Simulation summary

With DFT (r2SCAN), we obtain for K$_{2}$Ti$_{4}$O$_{9}$ (potassium tetratitanate) (C2/m) (at 12 GPa) a volume per atom of 11.7 Å^3/atom.

Calculations on trigonal VPtSe2Te2 (P-3m1) (at the lattice parameters of TaPtSe2Te2) with HLE17 yield a DOS near E$_{F}$ (about ±0.2 eV) of 0.352 states/eV per atom, a spin polarisation of the electronic states near the Fermi level of 51.91 % and a highest spin moment of any atom of 2.146 μ_B.

Calculations on BaSrTi$_{2}$O$_{6}$ (BST50) (Fm$\bar{3}$m) with DFT (PBEsol) yield a formation energy of -3.20 eV/atom.

Calculations on Pb2SnS3 (Amm2) (-1.5% uniaxial strain along [001]) with PBEsol0 yield a computed band gap of 1.71 eV.

Calculations on Fe$_{7}$Ni$_{2}$ (P$\bar{3}$m1) with DFT (r2SCAN) yield a bulk modulus of 181 GPa.

As measured, BaNiO3 (P63mc) has a volume of 13.20 Å³/atom (diffraction). Calculations on BaNiO3 (Pm-3m) with AM05+U (remark: doubtful) yield a volume per atom of 12.0 Å^3/atom.

With hybrid DFT (HSE06), we obtain for Ti$_{8}$AsP$_{3}$Sb$_{4}$ (I4/mmm) a DOS near E$_{F}$ (about ±0.4 eV) of 0.366 states/eV per atom.

With BLYP, we obtain for V$_{2}$WFe (Fm$\bar{3}$m) a ν (Hill average) of 0.311, a longitudinal sound speed in the polycrystalline material of 5.724 km s⁻¹, a S-wave velocity of the polycrystalline material of 2.995 km s⁻¹ and a θ$_{D}$ from the mean sound velocity of 416.6 K.

With HLE17, we obtain for TiNi$_{6}$Ga (P4/mmm) (+5.4% shear strain between [100] and [001]) a DOS near E$_{F}$ (about ±0.2 eV) of 0.559 states/eV per atom.

Calculations on Fe2MnNi (Fm-3m) with rVV10 yield a formation energy of 0.15 eV/atom.

Calculations on InAl$_{3}$As$_{2}$P$_{2}$ (P3m1) (-1.5% uniaxial strain along [11-20]) with DFT (r2SCAN) yield a CBM effective mass of 0.38 m_e.

Calculations on ZnY$_{2}$Pd$_{3}$ (P4/mmm) with OFR2 yield a formation energy of -0.72 eV/atom.

With rVV10, we obtain for C$_{20}$H$_{10}$N$_{2}$ (P$\bar{1}$) a CBM effective mass of 3.04 m_e.

With DFT (PBEsol), we obtain for rock-salt LaS (Fm-3m) (on the lattice of ThS) a DOS near E$_{F}$ (about ±0.2 eV) of 0.504 states/eV per atom, a Hill-averaged shear modulus G$_{H}$ of 48.57 GPa, a Young's modulus (Voigt–Reuss–Hill average) of 129.2 GPa, a C11 of 311.9 GPa, a C12 of 33.75 GPa and a C44 of 19.55 GPa.

With SevenNet-l3i5 (machine-learned potential), we obtain for Ga5N3O3 (Pmm2) a lowest zone-centre optic mode frequency (negative when imaginary) of 65.55 1/cm.

With r²SCAN+SOC, we obtain for La$_{4}$PtSeS$_{2}$ (Imma) (Imma order with 46% unlike pairs) (remark: doubtful: it includes the strain energy of another functional's geometry) a relative energy vs. P2/m ordering of 0.630 meV per atom.

Calculations on Sc6SnGeS4 (C2/m) (+1% uniaxial strain along [010]) with SevenNet-0 (machine-learned potential) yield an E$_{strain}$ of 0.346 meV per atom and an axial stress under uniaxial loading (tensile positive) of 0.528 GPa.

Calculations on T′-La2CuO4 (I4/mmm) (+2.4% shear strain between [100] and [001]) with DFT (PBEsol) (remark: doubtful) yield a shear stress of 1.144 GPa.

In experiments on V3O5 (P2/c), the ordered moment is 1.28 μB (for V, the largest among four V sites, at 1.5 K, by neutron diffraction, on a powder). Calculations on oxyvanite (trivanadium pentoxide) (at 7.5 GPa) with hybrid DFT (HSE06) yield a highest spin moment of any atom of 1.755 μ_B.

With MACE-MPA-0 (machine-learned potential), we obtain for FePtCu$_{2}$ (I$\bar{4}$m2) a Hill-averaged shear modulus G$_{H}$ of 62.88 GPa, a Young's modulus (Voigt–Reuss–Hill average) of 168.8 GPa, a C11 of 228.5 GPa, a C12 of 145.6 GPa, a C13 of 158.5 GPa and a C33 of 222.7 GPa.

With TM, we obtain for KHCl$_{2}$ (I4/mcm) (remark: doubtful: it includes the strain energy of another functional's geometry) an E − E(P21/m) of -25.17 meV per atom.

Calculations on CrTi$_{5}$MoN$_{7}$ (R3m) (on the lattice of CrTi5HfN7) with DFT (r2SCAN) yield a DOS near E$_{F}$ (about ±0.4 eV) of 0.436 states/eV per atom, a spin polarisation of the electronic states near the Fermi level of -0.58 % and a highest spin moment of any atom of 2.503 μ_B.

Calculations on HfTi$_{4}$MoSi$_{4}$ (P4/m) with DFT-LDA yield a DOS near E$_{F}$ (about ±0.2 eV) of 0.480 states/eV per atom.

Calculations on MnSn$_{2}$ (manganese distannide) (I4/mmm) with DFT (r2SCAN) (remark: not the ground state) yield a total magnetic moment per atom of 1.29 μ_B/atom.